Computed values

ordered LiTa<sub>0.5</sub>Nb<sub>0.5</sub>O<sub>3</sub> in #15 was studied in PW91, where its hole mass (harmonic mean over directions) equals 1.642 m_e. InTe in R3m was studied in MACE-MPA-0+D3(BJ) (machine-learned potential), where its energy relative to the C2/m structure equals -13.23 meV/atom. Within PBE+D3, ordered SnGe<sub>0.5</sub>Si<sub>1.5</sub>N<sub>4</sub> in #6 (-3.6% uniaxial strain along [001]) is found to have a mean electron mass of 0.33 electron masses. ScIn<sub>2</sub>Mn<sub>3</sub>O<sub>9</sub> in #165 was studied in PBE+U, where its net moment equals 0.0 μB per atom. An isolated sheet of Ga<sub>3</sub>Te<sub>2</sub>Se (+4.5% biaxial strain in its plane) was studied in r2SCAN+rVV10, where its theoretical band gap equals 1.3 eV. lanthanum gallate (LaGaO<sub>3</sub>) in #221 was studied in PBE, where its volume equals 12 Å³ per atom. Measurements on LaGaO3 (Pnma) find a volume of 11.74 Å³/atom (diffraction). CsCl-type HfRu was studied in rSCAN, where its bulk modulus equals 212 GPa. GeZrO4 in Cmmm (+2% uniaxial strain along [010], other dimensions held) was studied in PBE0@PBE, where its theoretical smallest direct gap equals 3.959 eV. Within LAK, an isolated sheet of HfSSe is found to have an electron affinity of 4.9 eV. Sr<sub>2</sub>TiNbO<sub>6</sub> in #123 was studied in r2SCAN, where its density of states within about 0.2 eV of the Fermi level equals 0.200 states/eV per atom. WSnTe<sub>4</sub> in #156 was studied in LDA (remark: doubtful: it includes the strain energy of another functional's geometry), where its energy of formation equals 0.1 eV per atom. Ca2TiRuO6 in P4/mmm was studied in r2SCAN (remark: doubtful), where its largest spin moment on one atom equals 1.095 μB.